formula, space group, case, theory, remark, result, lab value
ScCo6AsP3, "P-6m2, No. 187", -, SCAN, -, calculated band gap 0.00 eV, -
InP, "I4/mcm, No. 140", -, GGA-PBEsol, -, lowest optical phonon at the zone centre (negative if imaginary) -155.3 cm⁻¹, -
rhombohedral Bi, R-3m, +0.75% biaxial strain in the (0001) plane, GGA-PBEsol, "doubtful: the k-mesh, or the interpolation on it, may be too coarse", density of states within about 0.2 eV of the Fermi level 0.045 states/eV per atom, -
WSi3O8, "C2/m, No. 12", -, GGA-PBE, -, volume 8.9 Å³ per atom, -
Mo, Fm-3m, -, LDA, -, volume 15.3 Å³ per atom, Mo (Im-3m): volume = 15.59 Å³/atom (diffraction)
Ge3Sn, "R3m, No. 160", -, GGA-PBE, -, energy of formation 0.04 eV per atom, -
MgSnAs2, Ima2, -, MACE-MPA-0 (machine-learned potential), without LO-TO splitting, top optical phonon 293 cm⁻¹, -
Fe7Mn, P-6m2, -, MEAM (force field), -, volume 11.8 Å³ per atom, -
Cs2NaBiI6, "P4/mmm, No. 123", ordered P4/mmm structure with 67% unlike-atom pairs, GGA-PBE, -, volume 49.7 Å³ per atom, -
ZrSiCSn, -, 2D slab, RPBE, doubtful, work function 4.20 eV, -
CaMnO2, "I41/amd, No. 141", -, HSE, -, calculated smallest direct gap 4.127 eV; largest spin moment on one atom 4.327 μB, -
trigonal Se, -, -, r2SCAN+D4, doubtful: it relaxed to a cell whose proportions differ from the given one's by over 8%, energy relative to the C2/m structure -199.8 meV/atom, -
tetragonal TlInSe2, -, -, optB88-vdW, -, volume 29.3 Å³ per atom, volume = 27.90 Å³/atom (diffraction)
Ga6Al2P7As, "P3m1, No. 156", -, r2SCAN+rVV10, -, hole mass (harmonic mean over directions) 0.340 m_e, -
SnS2, "P42/nmc, No. 137", -, B3LYP, -, calculated band gap 2.26 eV, "SnS2 (hexagonal, P-3m1): band gap = 2.3 eV"
GaP, R-3m, +1% biaxial strain in the (11-20) plane, GGA-PBEsol, doubtful, mean electron mass 0.25 electron masses, unstrained GaP (F-43m): electron mass = 0.35 m_e (298 K)
WMo3N4, "P63mc, No. 186", (0001)-plane biaxial strain: +2%, r²SCAN, -, volume 10.3 Å³ per atom, -
beta-GaS, -, (0001)-plane biaxial strain: +2%, r2SCAN+D3(BJ), -, calculated smallest direct gap 1.574 eV, unstrained GaS (P63/mmc): smallest direct gap = 2.92 eV (modulated reflectance at room temperature)
H4MgCdO4, -, "2D slab, +1% in-plane biaxial strain", r²SCAN, -, "energy relative to the unstrained cell 0.671 meV/atom; mean in-plane stress, positive in tension 0.817 N/m", -
Al2Mo, "P4/mmm, No. 123", -, GGA-PBEsol, -, volume 18.9 Å³ per atom, -
zinc-blende AlAs, "F-43m, No. 216", -, HSE06@PBE, -, calculated band gap 2.09 eV, "band gap = 2.15 eV (zinc blende, 300 K, indirect)"
HfNb4C2N3, R3m, at 4 GPa, SevenNet-0 (machine-learned potential), -, volume 11.2 Å³ per atom, -
TiPtSi, "Pnma, No. 62", -, r²SCAN, without LO-TO splitting, top optical phonon 449 cm⁻¹, -
LiAlIr4O8, F-43m, -, GGA-PBE, doubtful, hole mass (harmonic mean over directions) 3.301 m_e, -
MgZnO2, "P3m1, No. 156", (0001)-plane biaxial strain: +1.5%, GGA-PBE, -, volume 12.4 Å³ per atom, -
InGa3P4, "Amm2, No. 38", -, SevenNet-0 (machine-learned potential), -, lowest optical phonon at the zone centre (negative if imaginary) 60.99 cm⁻¹, -
WMo7N8, P3m1, "+1% biaxial strain in the (0001) plane, other dimensions held", GGA-PBEsol, -, "density of states within about 0.4 eV of the Fermi level 0.395 states/eV per atom; energy relative to the unstrained cell 4.617 meV/atom; mean in-plane stress, positive in tension 7.563 GPa", -
Mg4SnSiO8, "C2/m, No. 12", -, MACE-MPA-0 (machine-learned potential), -, shear modulus (Hill average) 73.72 GPa; Young's modulus (Hill average) 188.7 GPa; Poisson's ratio (Hill average) 0.280; longitudinal speed of sound in a polycrystal 7.750 km/s; transverse speed of sound in a polycrystal 4.286 km/s; elastic Debye temperature 639.4 K, -
CdHgSSe, "R3m, No. 160", (0001)-plane biaxial strain: -2%, revPBE, -, "energy relative to the unstrained cell 6.221 meV/atom; mean in-plane stress, positive in tension -1.801 GPa", -
Na4V2O7, "C2/m, No. 12", -, PBE+U, -, largest spin moment on one atom 0.000 μB, -
WMoS4, R3m, +1% biaxial strain in the (0001) plane, PBE+D3(BJ), -, strain normal to the (0001) plane -0.492 %, -
perovskite-type RbNbO3, "Amm2, No. 38", (001)-plane biaxial strain: +1%, r²SCAN, -, calculated smallest direct gap 3.317 eV, -